DFT results

HSE06 gives InGaAl2Sb2As2 (space group P2, monoclinic) (SL with (m, n) = (1, 1)) a density of states within about 0.4 eV of the Fermi energy of 0.298 states/eV per atom.

PBEsol predicts that Ti2Ge (space group I4/mcm, tetragonal) (remark: doubtful: the average over energy may be far from the value at the Fermi level itself, and can even change the other way) has a density of states within about 0.4 eV of the Fermi energy of 0.661 states/eV per atom.

PBEsol predicts that Zr4In2AlGa (space group Cmmm, orthorhombic) (SL with (m, n) = (1, 1)) has a calculated band gap of 0.00 eV.

r2SCAN gives CaLaTeSe (space group P4/mmm, tetragonal) (SL with (m, n) = (3, 3)) a volume of 30.6 Å³ per atom.

PET-MAD-S 1.6 (machine-learned potential) gives Rh6IrPt (space group P4/nmm, tetragonal) (SL with (m, n) = (2, 2)) a ΔEf of -0.04 eV per atom.

PET-MAD-S 1.6 (machine-learned potential) predicts that W2Ag2CuAl3 (space group P4mm, tetragonal) has a volume of 15.1 Å³ per atom.

HSE06 gives fluorite-type stannic oxide a volume of 10.7 Å³ per atom. Measurements on SnO2 (P42/mnm) find a volume of 11.92 Å³/atom (diffraction).

LDA predicts that MgGeSbAs (space group I212121, orthorhombic) (SL with (m, n) = (1, 1)) (remark: doubtful: it includes the strain energy of another functional's geometry) has a ΔEf of -0.12 eV per atom.

r2SCAN gives HfTiCr4 (space group Pmma) (2 + 2 superlattice) a θD^el of 404.4 K.

N12 gives Ta3Nb3Te2 (space group R-3, rhombohedral) (SL with (m, n) = (2, 2)) a calculated band gap of 0.00 eV.

HSEsol predicts that DyAsO4 (dysprosium arsenate) (space group I41/amd, tetragonal) has a net spin moment of 0.83 Bohr magnetons per atom.

vdW-DF-C09 predicts that HfZrSiGeSe8 (space group I-4) (1 + 1 superlattice) has a density of states within about 0.4 eV of the Fermi energy of 0.262 states/eV per atom.

HSE06 gives ZnWN2 (space group P63mc, hexagonal) (remark: doubtful) a calculated band gap of 0.41 eV.

PET-OMat-S (machine-learned potential) predicts that ScNbCN (space group P-6m2, hexagonal) (SL with (m, n) = (2, 2)) has a volume of 11.5 Å³ per atom.

PET-OMat-S (machine-learned potential) predicts that SmScP2 (space group R-3m) has a ΔEf of -1.52 eV per atom.

r2SCAN predicts that BaNiPdGa (space group P21/m) (2 + 2 superlattice) has a ρ_calc of 6.907 g/cm3, an average nearest-neighbor distance of 2.636 angstrom, a unit cell dimension a of 7.458 angstrom, a b of 4.299 angstrom, a length of lattice vector c of 11.46 angstrom and an interaxial angle β in the conventional cell of 103.1 °.